Simulation summary

CdZnSnSe4 in I-4, +1% biaxial strain in the (001) plane; PBEsol+D3(BJ); calculated bandgap energy: 0.8 eV
Al in Fm-3m, +2.25% shear strain between [001] and [110]; HSE06; calculated bandgap energy: 0.0 eV [expt.: unstrained Al (Fm-3m): band gap 0 eV (a metal, no gap)]
Hf2ZrS2Te3Se in Cm; rMS-RPBEl; calculated bandgap energy: 0.0 eV
trigonal germanium(IV) selenide in P3<sub>1</sub>21, no. 152; DD-RSH-CAM; calculated bandgap energy: 2.3 eV [expt.: GeSe2 (amorphous): optical gap 2.2 eV (optical absorption)]
orthorhombic Ge<sub>2</sub>N<sub>2</sub>O in Cmc2<sub>1</sub>, no. 36, -2% uniaxial deformation along [010]; GLLB-SC; calculated bandgap energy: 4.8 eV
tetragonal MgPd<sub>5</sub>Se in P4/mmm, no. 123; HSE06; calculated bandgap energy: 0.0 eV
monoclinic Sc<sub>2</sub>TiC<sub>2</sub> in C2/c, no. 15, cell parameters taken from Sc<sub>2</sub>VC<sub>2</sub>; optB86b-vdW; calculated bandgap energy: 0.0 eV
monoclinic Au<sub>4</sub>PdIn in C2/m, no. 12; SOGGA; calculated bandgap energy: 0.0 eV
rhombohedral ordered AlP<sub>0.75</sub>As<sub>0.25</sub> in R3m, no. 160, biaxial ε<sub>∥</sub> = -1%, (0001) plane; HSE06; calculated bandgap energy: 1.9 eV
trigonal magnesium carbonate in P321, no. 150, +1% uniaxial deformation along [0001]; evGW0@r2SCAN; calculated bandgap energy: 8.9 eV
MgSc2Hf in Cmmm; r2SCAN+D3(BJ); calculated bandgap energy: 0.0 eV
trigonal GaAl<sub>5</sub>PAs<sub>5</sub> in P3m1, no. 156, biaxial ε<sub>∥</sub> = +2.4%, (0001) plane; optB86b-vdW; calculated bandgap energy: 1.0 eV
WMoO6 in R3m; revPBE0; calculated bandgap energy: 4.4 eV
alpha-V2O5 in Pmmn, -3% biaxial strain in the (100) plane; HLE17; calculated bandgap energy: 1.7 eV [expt.: unstrained V2O5 (orthorhombic layered (Pmmn)): optical gap 2.38 eV (optical reflectance)]
Al4CO4 in Cmc21, -0.5% biaxial strain in the (001) plane; HSE06; calculated bandgap energy: 5.2 eV
cubic ordered CsSr<sub>0.5</sub>Ca<sub>0.5</sub>Cl<sub>3</sub> in Fm-3m, no. 225; DD-RSH-CAM; calculated bandgap energy: 8.5 eV